When CsF13P4 (space group I-4) (at the lattice parameters of CsAs4F13) is calculated with HSE06@PBE, the theoretical minimum vertical band gap is 6.321 eV.

We ran PBEsol on ordered Hf0.5Ti0.5Ge (space group Cmmm) and found that its density of states within about 0.2 eV of the Fermi energy is 0.513 states/eV per atom.

We ran PBEsol on GdAs2AlO6 (space group R3) (at 7.5 GPa) and found that its net spin moment is 0.70 μB per atom.

We ran GW (G0W0 from PBE) on H4Mg3O5 (space group P-3m1) and found that its theoretical minimum vertical band gap is 6.591 eV.

When ordered Li0.8Na0.2F (space group I4/mmm) (applied [001]–[100] shear of +3.38%) is calculated with PET-OMAD-S+D3(BJ) (machine-learned potential), the strain-induced change in total energy is 1.315 meV per atom and the τ is 1.451 GPa.

We ran PBEsol on zinc silicon nitride (space group P3m1) (under biaxial strain of +0.75% in the (0001) plane) and found that its average volume per atom is 10.6 Å3/atom.

We ran PBE on ordered In0.5Al0.5N (space group P3m1) (remark: doubtful) and found that its relative permittivity ε_r (electronic contribution, averaged over directions) is 6.587.

When lead hafnate (space group P4mm) (at the lattice parameters of PbTiO3) is calculated with PBEsol, the lowest optical phonon frequency at Γ (imaginary shown as negative) is 60.84 cm⁻¹.

We ran RPBE+D3 on 4H-gallium(II) selenide and found that its average volume per atom is 25.5 Å3/atom. Measurements on GaSe (P63mc) find a volume of 24.41 Å³/atom (diffraction).

We ran PBEsol on CdO6Zn5 (space group P3m1) (remark: doubtful: the gap is so narrow that the bands may be crossed or inverted) and found that its theoretical bandgap energy is 0.13 eV.

We ran BLYP on PdPtGeSi (space group Pm) (remark: doubtful: it includes the strain energy of another functional's geometry) and found that its E_form is -0.38 eV/atom.

We ran PBEsol on AlGa5Sb6 (space group P3m1) ((11-20) in-plane biaxial strain of +1.5%, no out-of-plane cell relaxation) and found that its strain-induced change in total energy is 4.217 meV per atom and its average in-plane stress (σ_xx + σ_yy)/2 (tensile > 0) is 1.610 GPa.